PET-OMAD-S (machine-learned potential) run on CdSnSTe (P2/m) finished: bulk modulus B = 54 GPa
rVV10 run on TiSnS2Se2 (Cm), -2.4% uniaxial strain along [010] finished: density of electronic states g(E) within roughly 0.2 eV on either side of the Fermi level = 0.199 states/eV per atom, strain-induced change in total energy = 4.202 meV atom⁻¹, uniaxial stress σ (positive in tension) = -2.413 GPa
CHGNet 0.3.0 (machine-learned potential) run on Ca2PtAu (Amm2), under uniaxial strain of +2.4% in the [100] direction finished: average volume per atom = 25 A^3/atom
hybrid DFT (HSE06) run on MgHfPtZn (P4_2/mmc), (001) plane strained biaxially by +2.4% finished: average volume per atom = 18 A^3/atom
ωB97X run on NaBiTi2O6 (C2/m) finished: calculated smallest direct gap = 8.562 eV [experiment: NaBiTi2O6 (alloy, R3c): band gap 3.26 eV (diffuse reflectance)]
DFT (r2SCAN) run on TaTiMoPd (P4mm), +3% shear, axes [100] and [001] finished: average nearest-neighbor distance ⟨dNN⟩ = 2.707 Å, minimum first-shell distance around Mo = 2.691 Å, distance from Mo to its farthest first-shell neighbor = 3.224 Å
SCAN0 run on ordered Zn0.75Hg0.25Se (Cm) finished: calculated band-gap energy = 2.3 eV
hybrid DFT (HSE06) run on zinc-blende BeS (F-43m), +1.5% biaxial strain in the (111) plane, other dimensions held finished: calculated band-gap energy = 4.1 eV [experiment: unstrained BeS (F-43m): band gap 5.5 eV]